Simulation summary

## InLaN₂ in P4/mmm, no. 123
r2SCAN+rVV10 results
theoretical bandgap: 0.00 eV

## ordered In₀.₇₅Ga₀.₂₅Te₀.₅Se₀.₅ in P3m1, no. 156, uniaxial [11̄00] strain of +0.5%
DFT-LDA results
strain energy per atom: 0.134 meV/atom
uniaxial stress (tension positive): 0.258 GPa

## Ruddlesden-Popper Sr2TiO4 in I4/mmm, -2% biaxial strain in the (110) plane
PW91 results
strain energy per atom: 9.632 meV/atom
direction-averaged in-plane stress σ_ip (positive for tension): -5.748 GPa

## ordered Cd₀.₅Zn₀.₅O in Cm, no. 8, under biaxial strain of -1.5% in the (001) plane
CHGNet 0.3.0 (machine-learned potential) results
atomic volume: 14.4 Å³/atom

## ordered In₀.₅Ga₀.₅N in Pmn2₁, no. 31, uniaxial [010] strain of -2%
RPBE results
theoretical bandgap: 0.55 eV
measured: In0.5Ga0.5N (alloy, wurtzite, P63mc): band gap 1.75 eV (film, 295 K, optical absorption)

## Ga5AlN6 in R3
GFN1-xTB (tight binding) results
bulk modulus B: 98 GPa

## W2MoO9 in Cmmm, +1.6% uniaxial strain along [001]
DFT (PBE) results
strain energy per atom: 5.909 meV/atom
uniaxial stress (tension positive): 7.845 GPa

## FeB-type TiSi in Pnma, -1% uniaxial strain along [100]
DFT (PBEsol) results
density of states within about 0.2 eV of the Fermi energy: 0.309 states/eV per atom

## CoCu in P6̄m2, no. 187, at the lattice parameters of CoPd
DFT (PBE) results
density of states within about 0.2 eV of the Fermi energy: 1.098 states/eV per atom
average Fermi velocity: 2.958 10⁵ m/s
spin polarization ratio near the Fermi energy: -68.83 %
maximum spin magnetic moment on a single atom: 1.754 μB

## ordered RbTa₀.₅Nb₀.₅O₃ in P4/mmm, no. 123, [110], [001] shear strain component = +3.6%
HSE06@PBE results
theoretical smallest direct gap: 3.651 eV

## NaFeF3 in Cmcm, no spin
DFT (PBE) results
theoretical bandgap: 0.67 eV

## CuScZn in Cmcm, no. 63
AM05 results
remark: doubtful: it includes the strain energy of another functional's geometry
ΔE_f: -0.30 eV atom⁻¹

## BN in F4̄3m, no. 216
PBEsol+D3(BJ) results
bulk modulus B: 392 GPa
measured: bulk modulus 369 GPa (cubic)

## In3GaN4 in Pm
GFN1-xTB (tight binding) results
atomic volume: 16.1 Å³/atom

## calcite-type BGaO₃ in R3̄c, no. 167
GLLB-SC results
theoretical bandgap: 6.75 eV

## Eu₃O₄Sr in Pm3̄m, no. 221
DFT (PBE) results
Voigt-Reuss-Hill Poisson ratio ν_VRH: 0.227
longitudinal wave velocity of the polycrystalline aggregate: 4.788 km/s
polycrystalline shear wave velocity: 2.845 km/s
Debye temperature (elastic): 368.0 K

## O₄VW in I4̄m2, no. 119, at 5 GPa
DFT (PBE) results
density of states within about 0.2 eV of the Fermi energy: 0.325 states/eV per atom

## AgW₃ in P2/m, no. 10, at 2.5 GPa
DFT (PBE) results
lattice constant a: 2.692 Å
unit-cell parameter b: 4.541 Å
c lattice constant: 5.415 Å
ρ: 16.82 g/cc
average nearest-neighbor distance: 2.692 Å
shortest bond length from W to its first coordination sphere: 2.692 Å

## Ni₃Te₂ in P2₁/m, no. 11
revPBE results
density of states within about 0.2 eV of the Fermi energy: 0.993 states/eV per atom

## InCl in I4/mmm
DFT-LDA results
electron effective mass m*: 0.40 m0

## GaInMgO₄ in Imma, no. 74
DFT (PBEsol) results
atomic volume: 11.6 Å³/atom

## MoSeTe in P3̄m1, no. 164, under biaxial strain of -3.6% in the (0001) plane
PBE+D3(BJ) results
lattice constant a: 3.264 Å
c lattice constant: 13.44 Å
ρ: 8.101 g/cc
average nearest-neighbor distance: 2.576 Å
shortest bond length from Mo to its first coordination sphere: 2.516 Å
longest Mo bond length in the first coordination shell: 2.695 Å

## K₄O₆SbTa in P3, no. 143, uniaxial [0001] strain of -1.5%
r2SCAN meta-GGA results
strain energy per atom: 1.630 meV/atom
uniaxial stress (tension positive): -2.076 GPa

## Nb₂O₅ in Pmm2, no. 25, under biaxial strain of +1% in the (010) plane
r2SCAN meta-GGA results
theoretical smallest direct gap: 2.421 eV
measured: unstrained Nb2O5 (orthorhombic T-phase, Pbam): band gap 3.42 eV (powder, UV-vis spectroscopy)

## GaInO₄Zn in R3m, no. 160, uniaxial [0001] strain of -1.5%
DFT (PBEsol) results
average strain perpendicular to the loading direction: 0.513 %

## C₇Mo₂Si₅ in R3m, no. 160
GFN1-xTB (tight binding) results
density of states within about 0.4 eV of the Fermi energy: 0.291 states/eV per atom

## ordered Mg₀.₅Cd₀.₅Al₀.₅Ga₁.₅O₄ in R3m, no. 160
DFT-LDA results
electron effective mass m*: 0.26 m0

## ordered Ge₀.₂₅Si₀.₇₅O₂ in Immm, no. 71
r2SCAN+rVV10 results
electron effective mass m*: 0.42 m0

## ilmenite-type AsLiO₃ in R3̄, no. 148
DFT (PBEsol) results
lowest optical phonon frequency at Γ (imaginary shown as negative): 199.9 cm^-1
mean electronic dielectric constant ε_∞: 3.617
isotropically averaged refractive index n(λ → ∞): 1.902
n_e − n_o: -0.227

## OZn, [112̄0], [0001] shear strain component = +4.5%
HSE06@PBE results
theoretical smallest direct gap: 2.624 eV
measured: unstrained OZn (P63mc): band gap 3.4 eV (298 K)

## Ge2SSe in R-3m
DFT (PBEsol) results
atomic volume: 20.2 Å³/atom

## GdAuSn in F-43m
HSE06 hybrid DFT results
theoretical bandgap: 0.00 eV